MgCdHg2Te4 in R3m, no. 160, (11-20) slab, film thickness 9.2 Å / HSE12 / calculated smallest direct gap 2.046 eV
InAl4N5 in I-4, no. 82, (100) slab, film thickness 14.2 Å / HISS / calculated smallest direct gap 2.811 eV; vs measured: Al0.8In0.2N (alloy, P63mc): band gap = 4.24 eV (film, along c, 300 K, spectroscopic ellipsometry)
Zn5SSe2Te2 in I-4m2, no. 119, (100) slab, film thickness 4.1 Å / HISS+SOC / calculated smallest direct gap 2.970 eV
CaFAt in P4/nmm, sheet, 2 layers / HSEsol / calculated smallest direct gap 4.176 eV
CdHg2Zn2Se5 in Imm2, (010) surface, 4.2 Å film / HISS / calculated smallest direct gap 2.495 eV
KAuS3 in C2/c, no. 15, (001) slab, film thickness 13.8 Å / GGA-PBEsol / calculated smallest direct gap 1.829 eV
Hf2ZrTiSe8 in C2/m, no. 12, 2D sheet, 1-layer / HSE06+D3 / calculated smallest direct gap 0.850 eV
Sn3S2Se4 in C2/m, no. 12, 2D sheet, 2 layers thick / HSE06@PBE / calculated smallest direct gap 1.538 eV
CdHg4S5 in Cm, no. 8, (010) slab, film thickness 8.3 Å / r²SCAN / calculated smallest direct gap 1.159 eV
BeCu2Br4 in I-42m, (100) surface, 11.2 Å film / LDA / calculated smallest direct gap 2.069 eV
SnSe in I4/mmm, no. 139, (110) slab, film thickness 9.1 Å / HSE06 / calculated smallest direct gap 1.076 eV; vs measured: bulk SnSe (orthorhombic, Pnma): smallest direct gap = 1.2 eV (300 K)
Ba2AuSb in Fm-3m, no. 225 / HISS / calculated smallest direct gap 1.458 eV
LuOBr in R-3m, no. 166, 2D sheet, 2 layers thick / HSE06+D3 / calculated smallest direct gap 5.223 eV
K2TlCl3 in Immm, no. 71, (001) slab, film thickness 20.0 Å / HSE06 / calculated smallest direct gap 4.808 eV
GaAl2As3 in Pmn21, no. 31 / PBEsol+D3(BJ) / calculated smallest direct gap 1.279 eV
CuGe2As3 in Cc, no. 9, (010) slab, film thickness 11.9 Å / HSEsol (remark: doubtful: the gap is so narrow that the bands may be crossed or inverted) / calculated smallest direct gap 0.585 eV